Simulation summary

| compound | space group | case | functional | mean atomic volume [A^3/atom] | measured |
|---|---|---|---|---|---|
| lanthanum copper silicide LaCuSi | P6_3/mmc, #194 | - | r²SCAN | 21.5 | volume = 21.41 Å³/atom (diffraction) |
| TiSi3C4 | Amm2 | -1% biaxial strain in the (001) plane | GGA-PBEsol | 10.9 | - |
| intermetallic MoPd | Pmma, #51 | - | MACE-MPA-0 (machine-learned potential) | 15.3 | - |
| Al5 N2 P1 Sb2 | Imm2, #44 | - | LDA | 17.6 | - |
| ordered BaHf0.5Zr0.5SiO5 | P-1, #2 | - | HSE | 14.3 | - |
| beta-MoSi2 | P6222 | -1.2% biaxial strain in the (10-10) plane | r²SCAN | 13.1 | unstrained MoSi2 (I4/mmm): volume = 13.42 Å³/atom (diffraction) |
| scandium indium gallium nitride ScInGaN3 | P3m1, #156 | - | PET-MAD-S 1.6 (machine-learned potential) | 11.0 | - |
| tantalum silicide Ta3Si2 | P4/mbm, #127 | - | PET-OMat-S (machine-learned potential) | 15.9 | - |
| Cs2 O6 Sn1 Te1 | R3, #146 | - | GGA-PBEsol | 19.2 | - |
| Bi1 Cl1 Hg3 I2 | Pm, #6 | - | PET-MAD-S 1.6 (machine-learned potential) | 37.8 | - |
| cesium mercury lead sulfide Cs2Hg3Pb2S8 | P-1, #2 | - | MACE-MPA-0 (machine-learned potential) | 32.4 | - |
| silver mercury gallium sulfide AgHg2GaS4 | I-42m, #121 | - | PET-OMAD-S (machine-learned potential) | 23.1 | - |
| Cs2 I4 S1 | I4/mmm, #139 | - | SCAN+rVV10 | 49.6 | - |
| Hf4Te3Se | I4mm | - | rVV10 | 24.9 | - |
| Pb2SnSTeSe | Imm2 | - | LAK | 33.1 | - |
| intermetallic RuAgGaAl | F-43m, #216 | - | r²SCAN+D3(BJ)-ATM | 14.4 | - |